With PBE, we obtain for Hg2CrMoF6 (space group I4/mmm) a formation enthalpy of -1.80 eV atom⁻¹.
With PBE, we obtain for Pb6Ge4Te5S5 (space group R3m) a total magnetic moment per atom of 0.00 μB per atom.
Calculations on Mn2CrCl6 (space group Pnnm) with r²SCAN+U yield a current spin polarization along the optimal direction of 0.0 %, a maximum altermagnetic spin splitting of 0.00 eV and an average altermagnetic (AM) splitting of opposite-spin bands of 0.000 eV.
Calculations on BaNiF4 (space group Cmc2_1, orthorhombic) with PBE yield a mass per unit volume of 4.96 g/cm3, a ΔE vs. competing phases of -9 meV atom⁻¹ and a cohesive energy of 4.69 eV atom⁻¹.
With PBE, we obtain for trirutile Li2CrF6 (space group P4_2/mnm, tetragonal) a mean atomic volume of 10.8 Å³ per atom. In experiments on Li2CrF6 (P21/c), the volume is 10.38 Å³/atom (diffraction).
With r²SCAN+U, we obtain for Mn3F8 (space group P2, monoclinic) a total magnetic moment per atom of 1.18 μB per atom.
With r²SCAN, we obtain for CaFe2PtO6 (space group C2/c) a largest site-resolved magnetic moment of 3.46 μ_B, a net magnetization of 0.00 T and an E(lowest non-FM order) − E(FM) of -307 meV per magnetic atom.
Calculations on calcite-type FeBO3 (space group R-3c) with r²SCAN+rVV10 yield a formation enthalpy of -2.16 eV atom⁻¹.
With r²SCAN, we obtain for SrPtIn2 (space group Cmcm, orthorhombic) a mean atomic volume of 24.6 Å³ per atom.
Calculations on CsHgSbSe3 (space group P2_1/c, monoclinic) with r²SCAN+rVV10 yield a total magnetic moment per atom of 0.00 μB per atom.
With r²SCAN+rVV10, we obtain for TaOF3 (space group Cmcm, orthorhombic) a mass per unit volume of 6.60 g/cm3, a ΔE vs. competing phases of -46 meV atom⁻¹ and a cohesive energy of 6.21 eV atom⁻¹.
With r²SCAN, we obtain for SrCaTiO4 (space group Cmcm) a calculated electronic band gap of 4.50 eV.